Simulation summary

Crystal, Space group, Case, Functional, Remark, Result, lab value
Rb2SiH6, Fm-3m, -, PBEsol, -, mean electronic relative permittivity 3.112; long-wavelength refractive index (mean over directions) 1.764; birefringence (extraordinary less ordinary index) 0.000, -
Ga3AlP2As2, Pmm2, at 0.5 GPa, r²SCAN+D3(BJ), -, volume 21 Å³ per atom, -
ordered Si0.25Ge0.75, R3m, +3% biaxial strain in the (0001) plane, r²SCAN+rVV10, doubtful: the gap is so narrow that the bands may be crossed or inverted, computed smallest direct gap 0.057 eV, -
Ca2MgAl6C6, P-31m, -, PBEsol, -, transverse speed of sound in a polycrystal 5.955 km/s; elastic Debye temperature 843.0 K, -
α-Ca, -, +3% uniaxial strain along [111], r²SCAN, -, volume 44 Å³ per atom, "unstrained Ca (Fm-3m): volume = 43.63 Å³/atom (299 K, diffraction)"
InAl2NSb2, Cm, -, r²SCAN+SOC, -, volume 23 Å³ per atom, -
In2AlAs3, C2221, -, rSCAN, doubtful: it includes the strain energy of another functional's geometry, energy of formation -0.5 eV per atom, -
PbZnTe2, P3m1, -, LDA, -, energy of formation -0.2 eV per atom, -